[CHGNet 0.3.0 (machine-learned potential)] L12 Al3Li, +2.25% shear, axes [001] and [110]: lowest Γ-point phonon frequency excluding acoustic modes (imaginary reported as negative) = 141.1 cm^-1
[r²SCAN+rVV10] InGaAl2O6 [Cm], +1% biaxial strain in the (001) plane: computed energy gap = 2.44 eV
[PBE] ZrMoS4, sheet: workfunction = 6.19 eV
[LDA] ordered MoS1.25Te0.75 [Pm, monoclinic], +1% uniaxial strain parallel to [010] (remark: doubtful: the gap is so narrow that the bands may be crossed or inverted): computed energy gap = 0.12 eV
[r2SCAN] L12 Pt3In [Pm-3m]: average volume per atom = 16.2 Å3/atom [experiment: volume = 15.86 Å³/atom (diffraction)]
[PBEsol] AlZr [P4/mmm, tetragonal], -0.8% uniaxial strain parallel to [001]: density of electronic states g(E) within roughly 0.2 eV on either side of the Fermi level = 0.749 states/eV per atom, average electron speed at the Fermi level = 4.886 10⁵ m/s, energy difference ΔE with respect to the unstrained lattice = 0.429 meV/atom, σ_uniaxial (tensile > 0) = -0.919 GPa
[LDA] Al3P2As [I-4m2], on the lattice of Ga3P2As: Voigt–Reuss–Hill shear modulus = 44.77 GPa, Young's modulus (Voigt–Reuss–Hill average) = 115.8 GPa, elastic tensor component C11 = 163.1 GPa, elastic tensor component C12 = 44.05 GPa, elastic tensor component C13 = 73.57 GPa
[HSE06@PBE] Sb2Se3 [Pnma], +1.5% uniaxial strain along [010]: computed Eg^dir = 1.226 eV [experiment: unstrained Sb2Se3 (orthorhombic, Pnma): smallest direct gap = 1.17 eV (298 K)]